With GGA-PBE, we obtain for CdHgS2 (P-4m2) (remark: without LO-TO splitting) a highest zone-center phonon frequency of 271 cm⁻¹.

With GGA-PBE, we obtain for Cd2SeTe (P3m1) (+2.25% biaxial strain in the (0001) plane, other dimensions held) (remark: without LO-TO splitting) a highest zone-center phonon frequency of 155 cm⁻¹.

Calculations on MgGeSi2O7 (C2) with GGA-PBE (remark: without LO-TO splitting) yield a highest zone-center phonon frequency of 1040 cm⁻¹.

Calculations on dibarium silicide (Fm-3m) with GGA-PBE (remark: without LO-TO splitting) yield a highest zone-center phonon frequency of 156 cm⁻¹.

Calculations on wurtzite cadmium selenide (+3% uniaxial strain along [11-20]) with Stillinger-Weber (force field) (remark: without LO-TO splitting) yield a highest zone-center phonon frequency of 257 cm⁻¹.

With MACE-MPA-0 (machine-learned potential), we obtain for Au4Al5Ga3 (P-42m) (P-42m order with 58% unlike pairs) (remark: without LO-TO splitting) a highest zone-center phonon frequency of 285 cm⁻¹.

With GGA-PBEsol, we obtain for TiMoN2 (P63/mmc) (remark: without LO-TO splitting) a highest zone-center phonon frequency of 624 cm⁻¹.

Calculations on hexagonal-diamond Ge (P63/mmc) with GFN1-xTB (tight binding) (remark: without LO-TO splitting) yield a highest zone-center phonon frequency of 230 cm⁻¹. Measurements on it find a highest zone-centre phonon of 299 cm⁻¹ (4-layer polytype, powder, Raman).

With PET-OMat-S (machine-learned potential), we obtain for CoNiPAs (Pmm2) (remark: without LO-TO splitting) a highest zone-center phonon frequency of 357 cm⁻¹.

With GGA-PBEsol, we obtain for Fe2P-type barium chloride (-0.5% uniaxial strain along [11-20]) (remark: without LO-TO splitting) a highest zone-center phonon frequency of 221 cm⁻¹.

Calculations on Ba2SnTiO6 (Fm-3m) (-1% biaxial strain in the (001) plane) with rigid-ion Morse (force field) (remark: without LO-TO splitting) yield a highest zone-center phonon frequency of 813 cm⁻¹.

With r²SCAN, we obtain for GaAlAsSb (P3m1) (+1.6% uniaxial strain along [0001]) (remark: without LO-TO splitting) a highest zone-center phonon frequency of 323 cm⁻¹.

With PBE+D3, we obtain for beryllium chloride (P-3m1) (remark: without LO-TO splitting) a highest zone-center phonon frequency of 521 cm⁻¹.

With PBEsol+D3(BJ), we obtain for CuPt-ordered Ga2PAs (R3m) (remark: without LO-TO splitting) a highest zone-center phonon frequency of 366 cm⁻¹.

With PET-MAD-S 1.6 (machine-learned potential), we obtain for L10 NiZn (+3% biaxial strain in the (001) plane, other dimensions held) (remark: without LO-TO splitting) a highest zone-center phonon frequency of 232 cm⁻¹.

Calculations on NaCaLaBr6 (P312) with AM05 (remark: without LO-TO splitting) yield a highest zone-center phonon frequency of 172 cm⁻¹.